LDA gives ordered SrZn$_{0.5}$Cd$_{0.5}$OS in Cm, monoclinic (remark: doubtful: it includes the strain energy of another functional's geometry) an enthalpy of formation of -1.91 eV/atom.

r2SCAN+SOC predicts that potassium strontium bismuth iodide (KSrBiI$_{6}$) in P312, trigonal has a volume per atom of 49.0 A^3/atom.

PET-OMat-S (machine-learned potential) gives ordered TiPdGe$_{0.5}$Si$_{0.5}$ in R3m, rhombohedral a G$_{VRH}$ of 57.58 GPa, a modulus of elasticity (Hill average) of 152.6 GPa, an elastic tensor component C$_{11}$ of 234.1 GPa, an elastic tensor component C$_{12}$ of 107.9 GPa, an elastic tensor component C$_{13}$ of 95.24 GPa and an elastic tensor component C$_{33}$ of 246.4 GPa.

r2SCAN gives ordered Zn$_{0.5}$Cd$_{0.5}$At$_{2}$ in P222$_{1}$, orthorhombic (applied [010]–[001] shear of +1.8%) a calculated min. direct gap of 2.148 eV.

Stillinger-Weber (force field) gives cadmium mercury zinc selenide (CdHg$_{3}$Zn$_{2}$Se$_{6}$) in Cm, monoclinic a volume per atom of 26.1 A^3/atom.

PBEsol gives wolframite-type GaTaO$_{4}$ ((001) plane strained biaxially by +2.4%) a softest optical mode frequency at q = 0 (negative if unstable) of 106.6 1/cm.

r2SCAN predicts that lithium barium tin oxide (Li$_{2}$BaSnO$_{4}$) in I$\bar{4}$2m, tetragonal (fixed Li$_{2}$BaGeO$_{4}$ cell) has a static dielectric constant ε$_{0}$ of 8.9.

vdW-DF gives HfV2Rh9 in P-3m1 (+1.6% biaxial strain in the (0001) plane) a DOS near E$_{F}$ (about ±0.4 eV) of 0.794 states/eV per atom.

AM05 predicts that AlCu intermetallic in P6/mmm, hexagonal (under uniaxial strain of +2.4% in the [1$\bar{1}$00] direction) has a DOS near E$_{F}$ (about ±0.2 eV) of 0.302 states/eV per atom and a tension-positive uniaxial stress of 3.140 GPa.

PBEsol gives YZr$_{2}$Au intermetallic in P4mm, tetragonal (remark: without LO-TO splitting) a highest optical phonon frequency at Γ of 189 1/cm.

r2SCAN gives SrZrSi2O7 in C2 (+2% biaxial strain in the (001) plane) a strain energy per atom of 6.684 meV per atom and a mean in-plane normal stress in the tension-positive convention of 4.146 GPa.

DD-r2SCANH predicts that c-In$_{2}$O$_{3}$ ((111) plane strained biaxially by +3%) has a calculated energy gap of 3.21 eV. In experiments on unstrained In2O3 (cubic, Ia-3), the band gap is 2.8 eV.

HSE06 predicts that SrAg5Cd in I-4m2 (remark: doubtful: it includes the strain energy of another functional's geometry) has an enthalpy of formation of -0.17 eV/atom.

PBEsol gives scandium telluride (ScTe) in P$\bar{6}$m2, hexagonal a ρ(300 K) of 39.8 μΩ cm.

HSE06 predicts that potassium sodium sulfide (KNaS) in P4/nmm, tetragonal has a calculated energy gap of 3.34 eV.

r2SCAN gives Ba$_{2}$SH$_{2}$ in P$\bar{3}$m1, trigonal (at 3 GPa) a static dielectric constant ε$_{0}$ of 9.4.

HSE06+D3(BJ) predicts that ordered VSeBr$_{0.25}$Cl$_{0.75}$ in Cm, monoclinic has a hole effective mass (harmonic mean over directions) of 0.840 mₑ and a maximum local spin moment of 2.042 μ_B.

r2SCAN+D3(BJ) predicts that HfSn$_{2}$S$_{5}$Se in Cm, monoclinic (under uniaxial strain of -3% in the [001] direction) (remark: without LO-TO splitting) has a highest optical phonon frequency at Γ of 334 1/cm.

LDA predicts that potassium lithium zirconium fluoride (KLiZrF$_{6}$) in P312, trigonal (remark: doubtful: it includes the strain energy of another functional's geometry) has an enthalpy of formation of -3.58 eV/atom.

optPBE-vdW predicts that LuH$_{2}$I in R$\bar{3}$m, rhombohedral has a softest optical mode frequency at q = 0 (negative if unstable) of 35.61 1/cm.

PBEsol predicts that Zr$_{2}$CO in R$\bar{3}$m, rhombohedral has a product of resistivity and electron mean free path, averaged over directions of 11.45 10⁻¹⁶ Ω m², an in-plane ρλ product of 9.056 10⁻¹⁶ Ω m², a (ρλ)_c of 24.33 10⁻¹⁶ Ω m², a ν$_{VRH}$ of 0.263, a longitudinal wave velocity of the polycrystalline aggregate of 7.304 km/s and a transverse elastic wave velocity in the polycrystal of 4.144 km/s.

MACE-MPA-0 (machine-learned potential) gives SnSiSe$_{3}$ in R$\bar{3}$, rhombohedral a G$_{VRH}$ of 16.49 GPa, a modulus of elasticity (Hill average) of 44.72 GPa, an elastic tensor component C$_{11}$ of 71.48 GPa, an elastic tensor component C$_{12}$ of 42.48 GPa, an elastic tensor component C$_{13}$ of 38.73 GPa and an elastic tensor component C$_{33}$ of 84.03 GPa.

optB86b-vdW predicts that Cu$_{9}$Sn$_{2}$Rh intermetallic in Immm, orthorhombic (remark: doubtful: it includes the strain energy of another functional's geometry) has a mixing enthalpy with respect to I4/mmm Cu$_{3}$Sn and I4/mmm Cu$_{3}$Rh of -13.61 meV per atom.

rVV10 gives Hf$_{2}$VSe$_{4}$Te$_{2}$ in P3m1, trigonal a density ρ of 6.905 g/cm^3, an average nearest-neighbor distance of 2.695 Å, a lattice parameter along the a axis of 3.773 Å, a c-axis lattice parameter of 19.10 Å and a ⟨d$_{NN}$⟩ (V site, 6-fold coordination) of 2.675 Å.

SevenNet-0 (machine-learned potential) gives magnesium platinum arsenide (Mg$_{2}$Pt$_{3}$As) in R$\bar{3}$m, rhombohedral (remark: without LO-TO splitting) a highest optical phonon frequency at Γ of 247 1/cm.

r2SCAN+D3(BJ) gives SiSe$_{2}$ in P$\bar{3}$m1, trigonal (fixed SiS$_{2}$ cell) (remark: without LO-TO splitting) a highest optical phonon frequency at Γ of 533 1/cm. When unstrained SiSe2 (bulk chain structure of edge-sharing tetrahedra, Ibam) is measured, the highest zone-centre phonon is 515 cm⁻¹ (Raman).

r2SCAN predicts that barium gold thallium oxide (Ba$_{2}$AuTlO$_{4}$) in P4/mmm, tetragonal has a density ρ of 7.792 g/cm^3, an average nearest-neighbor distance of 2.269 Å, a lattice parameter along the a axis of 4.242 Å, a c-axis lattice parameter of 8.765 Å and a ⟨d$_{NN}$⟩ (Tl site, 6-fold coordination) of 2.207 Å.

HISS+SOC predicts that lead strontium hafnium oxide (Pb$_{2}$SrHf$_{2}$O$_{7}$) in I4/mmm, tetragonal has a calculated min. direct gap of 3.684 eV.

r2SCAN gives KClF$_{2}$ in R$\bar{3}$m, rhombohedral a softest optical mode frequency at q = 0 (negative if unstable) of 90.57 1/cm, a one-third of the trace of the high-frequency dielectric tensor of 2.038, a long-wavelength index of refraction (isotropic average) of 1.427 and a birefringence (n$_{e}$ − n$_{o}$) of 0.268.

PBEsol gives WPt3In2 in P4/mmm (on the lattice of WNi3In2) a calculated energy gap of 0.00 eV.

MGGAC gives ordered ZnGa$_{1.5}$Al$_{0.5}$O$_{4}$ in R$\bar{3}$m, rhombohedral a calculated energy gap of 3.84 eV.

PBEsol predicts that LaCo$_{2}$BGe in I4mm, tetragonal has a calculated energy gap of 0.00 eV.